Simulation summary

When La2Se2HF (P-6m2, no. 187) is calculated with HSE, the bulk modulus is 80 GPa.
We ran GFN1-xTB (tight binding) on Ti3HfCN3 (P4/mmm, no. 123) (under uniaxial strain of +1.5% in the [110] direction) and found that its energy relative to the unstrained cell is 2.399 meV/atom and its uniaxial stress, positive in tension is 4.726 GPa.
When SnSe2 (R-3m) is calculated with rev-vdW-DF2, the volume is 27 Å³/atom. Experiment gives SnSe2 (P-3m1) a volume of 25.73 Å³/atom (diffraction).
When CdCN2 (R-3m, no. 166) (+1.2% shear, axes [11-20] and [0001]) is calculated with HSE, the mean distance to the nearest neighbour is 1.515 Å, the shortest distance from N to its first shell of neighbours is 1.226 Å and the longest distance from N to its first shell of neighbours is 1.226 Å.
When intermetallic V8Co (I4/mmm, no. 139) is calculated with PET-OMat-S (machine-learned potential), the elastic constant C44 is 28.00 GPa, the Poisson's ratio (Hill average) is 0.395, the longitudinal speed of sound in a polycrystal is 6.030 km/s, the transverse speed of sound in a polycrystal is 2.515 km/s and the elastic Debye temperature is 360.3 K.
We ran HSE on hafnium tungsten nitride (Hf3WN6) (Cmc21, no. 36) and found that its calculated smallest direct gap is 3.003 eV.
When intermetallic Mg4IrNiIn2 (P-6m2, no. 187) (lattice fixed to that of Mg4IrPtIn2) is calculated with DFT-LDA, the calculated band gap is 0.0 eV.
We ran PET-OMat-S (machine-learned potential) on intermetallic Ag2CuIn2 (C2/m, no. 12) and found that its lowest optical phonon at the zone centre (negative if imaginary) is 36.85 cm⁻¹.
When indium aluminum antimonide (In4Al3Sb7) (R3m, no. 160) (ordered R3m structure with 43% unlike-atom pairs) is calculated with DFT-LDA (remark: doubtful: it includes the strain energy of another functional's geometry), the formation energy is -0.1 eV/atom.
We ran r²SCAN on intermetallic MgScTi4Ni6 (I4/mmm, no. 139) and found that its density of states within about 0.4 eV of the Fermi level is 0.920 states/eV per atom.
When Rh2Mg2Sn (P-3m1) is calculated with r²SCAN, the formation energy is -0.5 eV/atom.
We ran PBEsol+D3(BJ) on KGaSnS4 (I-4) (remark: doubtful) and found that its hole mass (harmonic mean over directions) is 2.688 m_e.
We ran GW (G0W0@HSE06) on scandium niobium fluoride (ScNbF8) (Amm2, no. 38) and found that its calculated band gap is 8.5 eV.
We ran r²SCAN on intermetallic MgSc2Co (P4/mmm, no. 123) and found that its magnetic moment is 0.3 μB/atom.
When InGa4N3Sb2 (Imm2, no. 44) is calculated with r²SCAN, the density is 5.985 g/cm³, the mean distance to the nearest neighbour is 2.148 Å, the lattice constant a is 3.200 Å, the lattice constant b is 3.274 Å, the lattice constant c is 35.98 Å and the mean distance from the N site to its 4 nearest neighbours is 2.013 Å.
When intermetallic MnFePt4Ga2 (P4/mmm, no. 123) is calculated with PBEsol+DMFT, the largest lasting moment of a d shell in the paramagnet is 3.819 μB and the largest instantaneous moment of a d shell is 3.931 μB.
When indium gallium magnesium sulfide (InGaMgS4) (R3m, no. 160) is calculated with r²SCAN, the bulk modulus is 74 GPa.
When lithium nickel bromide (Li2NiBr5) (Cm, no. 8) ((010) in-plane biaxial strain of -0.8%) is calculated with HSE12, the calculated band gap is 1.1 eV.
When β-Fe2O3 is calculated with PBEsol+SOC (remark: doubtful), the magnetic moment is 0.8 μB/atom. In experiments on Fe2O3 (γ, defect spinel, Fd-3m), the saturation moment per atom is 0.472 μB (4.2 K).
We ran WC on intermetallic NiCu (P3m1, no. 156) (at 2 GPa) and found that its magnetic moment is 0.2 μB/atom.
When ordered NbSe0.75S1.25 (Cm, no. 8) (ordered Cm structure with 50% unlike-atom pairs) is calculated with HSE06+D3(BJ), the calculated band gap is 0.0 eV.
When WIr2Co (Ama2) is calculated with GGA-PBEsol, the calculated band gap is 0.0 eV.
When platinum thallium fluoride (PtTl2F6) (P-3m1, no. 164) (under uniaxial strain of -1.5% in the [1-100] direction) is calculated with HSE, the calculated smallest direct gap is 3.910 eV and the median energy of the optical transitions is 8.548 eV.
When magnesium lead selenide (MgPb3Se4) (P-43m, no. 215) is calculated with PET-OMAD-S (machine-learned potential), the lowest optical phonon at the zone centre (negative if imaginary) is -25.24 cm⁻¹.
We ran r²SCAN on ordered Mg0.5Cd0.5B2 (Cm, no. 8) and found that its reflectance at 589 nm is 65.28 %, its extinction coefficient at 589 nm is 2.939 and its refractive index at 193 nm is 2.631.
When sodium aluminum hydride (Na2AlH5) (P4/mmm, no. 123) ((110) in-plane biaxial strain of +2.4%) is calculated with DFT-LDA, the electron effective mass is 0.42 m_e.
When intermetallic FeCoNi5 (R3m, no. 160) is calculated with GGA-PBEsol, the magnetic moment is 1.0 μB/atom.
When strontium cadmium arsenide (SrCd2As2) (P-3m1, no. 164) is calculated with DFT-LDA, the formation energy is -0.7 eV/atom.
We ran HSE on Ba2SrCdTe4 (Cmmm) and found that its calculated band gap is 1.3 eV.
When Ti6Ge2Si (P-62m, no. 189) is calculated with HSE, the elastic constant C33 is 189.6 GPa, the elastic constant C44 is 104.1 GPa, the Poisson's ratio (Hill average) is 0.254, the longitudinal speed of sound in a polycrystal is 7.049 km/s, the transverse speed of sound in a polycrystal is 4.046 km/s and the elastic Debye temperature is 532.5 K.
We ran vdW-DF2 on intermetallic Cu2Ni (P-3m1, no. 164) and found that its volume is 13 Å³/atom.
When C10H12P2O4 (P-1, no. 2) (at 0.5 GPa) is calculated with r2SCAN+D3(BJ), the lattice constant a is 5.423 Å, the lattice constant b is 6.124 Å, the density is 1.528 g/cm³, the mean distance to the nearest neighbour is 1.214 Å, the shortest distance from P to its first shell of neighbours is 1.411 Å and the longest distance from P to its first shell of neighbours is 1.414 Å.